DFT results

Experimentally, unstrained ZnAl2O4 (Fd-3m) has a volume of 9.44 Å³/atom (diffraction). With rigid-ion Morse (force field), we obtain for ZnAl2O4 spinel (space group Fd-3m) (-1% uniaxial strain along [110]) a volume of 9.3 Å³ per atom.
Calculations on NbHf₂Sb (space group Ama2) with DFT-HSE06 (remark: doubtful: it includes the strain energy of another functional's geometry) yield a formation energy of -0.31 eV per atom.
With HISS, we obtain for CdUO₄ (space group Cmmm) (uniaxial [001] strain of +1.6%) a calculated smallest direct gap of 4.747 eV.
With MACE-MPA-0 (machine-learned potential), we obtain for Bi₂CdMgNaK (space group Pmm2) (remark: without LO-TO splitting) a highest zone-center phonon of 194 cm⁻¹.
With DFT-PBEsol, we obtain for Ga₄Mn (space group Im3̄m) (-1% equibiaxial strain in (110)) (remark: not the ground state) a volume of 16.5 Å³ per atom.
With DFT-HSE06, we obtain for CdAu₂SiSe₂Te₂ (space group Fmm2) a volume of 28.0 Å³ per atom.
Calculations on Mg₃CdS₃Te (space group R3m) with PET-OMat-S (machine-learned potential) yield a bulk modulus of 47 GPa.
With DFT (LDA), we obtain for BiU₂N₂ (space group I4/mmm) (+2.4% equibiaxial strain in (001)) a density of states within about 0.2 eV of the Fermi level of 1.988 states/eV per atom, a spin polarisation near the Fermi level of 97.35 % and a largest spin moment on one atom of 1.203 μB.
Calculations on CuMnHf₄ (space group P4/mmm) with DFT-PBEsol yield a density of 13.02 g/cm³, a mean distance to the nearest neighbour of 2.758 Å, a lattice constant a of 3.155 Å, a lattice constant c of 10.67 Å and a mean distance from the Hf site to its first shell of neighbours of 3.032 Å.
With PET-OMat-S+D3(BJ) (machine-learned potential), we obtain for TlCdZnAgS₄ (space group Ama2) a bulk modulus of 58 GPa.
Calculations on Ga₃Co₆Fe (space group P2₁/m) (uniaxial [100] strain of -1.5%) with DFT-HSE06 yield a magnetic moment of 1.19 μB per atom.
Calculations on CuFe₂Zr₃ (space group Cmmm) with DFT-r2SCAN yield a longest distance from Cu to its first shell of neighbours of 3.216 Å.
Calculations on IrLaSbO₆ (space group P3̄1c) with DFT-PBEsol yield a volume of 13.9 Å³ per atom.
With DFT-r2SCAN, we obtain for tin ditelluride (SnTe₂) (space group Pa3̄) (remark: doubtful) a density of states within about 0.4 eV of the Fermi level of 0.525 states/eV per atom.
With DFT-HSE06, we obtain for NiBaGe₂ (space group R3̄m) a density of states within about 0.2 eV of the Fermi level of 0.297 states/eV per atom and a mean Fermi velocity of 7.482 10⁵ m/s.
Calculations on PtLuLiGe (space group F4̄3m) (keeping the LiLuNiGe lattice) with DFT-PBEsol yield a mean distance to the nearest neighbour of 2.657 Å and a mean distance from the Pt site to its 8 nearest neighbours of 2.657 Å.
Calculations on RhPtCa₂Si₂ (space group P2₁/m) (-1.5% equibiaxial strain in (001)) with DFT-r2SCAN yield a volume of 19.4 Å³ per atom.
In the lab, Xe (fcc, Fm-3m) shows a band gap of 9.3 eV. Calculations on xenon (Xe) (space group Fm3̄m) with HSE06+D3 yield a calculated band gap of 7.38 eV.
Calculations on YSc4Ir5 (space group P4/mmm) with vdW-DF2 (remark: doubtful: it includes the strain energy of another functional's geometry) yield a formation energy of -1.08 eV per atom.
Calculations on Pt₂CoSc₃ (space group P4/mmm) (+1.5% biaxial strain in (001), no Poisson relaxation) with DFT-PBEsol yield a density of states within about 0.2 eV of the Fermi level of 0.599 states/eV per atom, a magnetocrystalline anisotropy (positive for an easy axis) of 0.023 meV/atom, a magnetocrystalline anisotropy per volume (positive for an easy axis) of 0.215 MJ/m³, an orbital moment of the most magnetic element of 0.046 μB, an energy relative to the unstrained cell of 6.915 meV/atom and a mean in-plane stress, positive in tension of 4.467 GPa.
With DFT-PBEsol, we obtain for Na₆O₂ClBr (space group Cmmm) an elastic Debye temperature of 374.4 K.
Calculations on C₆H₁₄P₄O₄Te₂ (space group P1̄) with mBJ yield an electron effective mass of 0.91 electron masses.
With SCAN, we obtain for titanium carbide (TiC) (space group P6̄m2) (keeping the MoC lattice) a density of states within about 0.2 eV of the Fermi level of 0.172 states/eV per atom.
Calculations on gamma-zirconium monohydride (+0.8% equibiaxial strain in (001)) with rSCAN (remark: doubtful) yield a density of states within about 0.2 eV of the Fermi level of 0.444 states/eV per atom and a mean Fermi velocity of 3.462 10⁵ m/s.